Computed values

When monoclinic Hf₂RuGe (space group P2₁/m, #11) is calculated with PBEsol, the calculated band gap is 0.00 eV.

We ran HSE06 on Pt3Pd4Cu (space group I4/mmm) (at 15 GPa) and found that its V/N is 13.8 A^3/atom.

We ran LDA on monoclinic HfTiAu₂ (space group C2/m, #12) (+3.6% [100] uniaxial strain) and found that its magnetic moment per atom is 0.25 Bohr magnetons per atom.

When cubic CsGaCl₃ (space group Pm-3m, #221) (P1 before optimization) is calculated with SevenNet-0 (machine-learned potential), the V/N is 28.4 A^3/atom.

When cubic tetrabromosilane (SiBr₄) (space group I-43m, #217) (at a pressure of 0.5 GPa) is calculated with TASK, the effective mass of electrons is 1.64 m_0.

We ran r²SCAN+D3(BJ) on C8H6O2 (space group P21/c) and found that its formation energy per atom is -0.17 eV/atom.

We ran r2SCAN on D03 Fe₃Ge ((110) plane strained biaxially by -1%) and found that its magnetic moment per atom is 1.65 Bohr magnetons per atom. In experiments on unstrained Fe3Ge (Fm-3m), the saturation moment per atom is 1.323 μB (saturation magnetisation).

We ran PBEsol on orthorhombic La₄GeZrO₁₀ (space group Amm2, #38) and found that its V/N is 16.6 A^3/atom.

When cubic plutonium monoantimonide (PuSb) (space group Fm-3m, #225) ((001) plane strained biaxially by +0.75%) is calculated with LDA, the density of electronic states g(E) within roughly 0.2 eV on either side of the Fermi level is 4.658 states/eV per atom, the mean magnitude of the group velocity on the Fermi surface is 0.606 10⁵ m/s, the degree of spin polarisation around EF is 97.54 %, the maximum site-projected spin moment is 4.792 μ_B, the ΔE vs. the undeformed cell is 2.168 meV atom⁻¹ and the direction-averaged in-plane stress σip (positive for tension) is 1.443 GPa. In the lab, unstrained PuSb (NaCl type, Fm-3m) shows an ordered moment of 0.75 μB (for Pu, ferromagnetic phase).

We ran B1WC on monoclinic BaSrLaTaO₆ (space group Cm, #8) and found that its calculated Eg^dir is 5.230 eV and its median photon energy hν for optical transitions is 9.607 eV.

We ran r2SCAN on rhombohedral CaTlInPbBr₆ (space group R3, #146) and found that its harmonic average of the effective mass of holes over crystal directions is 4.301 m_0.

When orthorhombic Cd₂MnPN₄ (space group Amm2, #38) (in the Zn₂MnPN₄ lattice) is calculated with HSE06, the maximum site-projected spin moment is 3.345 μ_B.

When MgSc4Ag2Zn (space group R-3m) is calculated with PET-OMat-S (machine-learned potential), the formation energy per atom is -0.24 eV/atom.

When tetragonal MgSnBi₂ (space group I-42d, #122) is calculated with LDA (remark: doubtful: it includes the strain energy of another functional's geometry), the formation energy per atom is 0.02 eV/atom.

When orthorhombic CaLaIrPt (space group Amm2, #38) is calculated with HSE06, the calculated band gap is 0.00 eV.

We ran LDA on FeTlO3 (space group R-3) and found that its magnetic moment per atom is 0.00 Bohr magnetons per atom.